Simulation summary

DFT-HSE06 predicts that VWRhPd (Pmmm) has a shear sound speed (polycrystalline) of 3.293 km s⁻¹ and a θD from elastic constants of 452.9 K. PET-OMAD-S (machine-learned potential) predicts that monoclinic diindium trioxide (In2O3) (C2/m) (uniaxial [100] strain of -1.5%) has a V/N of 12.3 Å^3/atom. Measurements on unstrained In2O3 (R-3c) find a volume of 12.61 Å³/atom (diffraction). DFT-HSE06 predicts that tetragonal Si4C3Ge (I-42m) has an a of 4.657 Å, a c of 9.197 Å, a mass per unit volume of 3.680 g/cc, a mean nearest-neighbour distance of 1.963 Å, a min. Ge–1NN distance of 2.238 Å and a longest Ge bond length in the first coordination shell of 2.238 Å. PBEsol+D3(BJ)-ATM gives hexagonal NaAlAsH (P63mc) (at 12 gigapascals) a min. optical phonon freq. at Γ (imag. as negative) of 98.07 cm-1, an ε∞ (isotropic average) of 7.399, an orientationally averaged refractive index in the long-wavelength limit of 2.720 and a birefringence Δn (ne − no) of -0.347. DFT-PBEsol predicts that Lu6TeS12 (R-3) has a V/N of 22.0 Å^3/atom. DFT-HSE06 gives rhombohedral PdAu2Zn2 (R-3m) (-1% biaxial strain parallel to (0001)) a DOS near EF (about ±0.2 eV) of 0.171 states/eV per atom, a strain energy of 2.368 meV per atom and an average in-plane stress (σxx + σyy)/2 (tensile > 0) of -2.325 GPa. HSE06+D3 gives trigonal Zn3Ga3Te2SeI3 (P31m) a V/N of 30.8 Å^3/atom. DFT-HSE06 gives trigonal KAgHfF6 (P312) (remark: without LO-TO splitting) an ω_max(Γ) of 576 cm-1.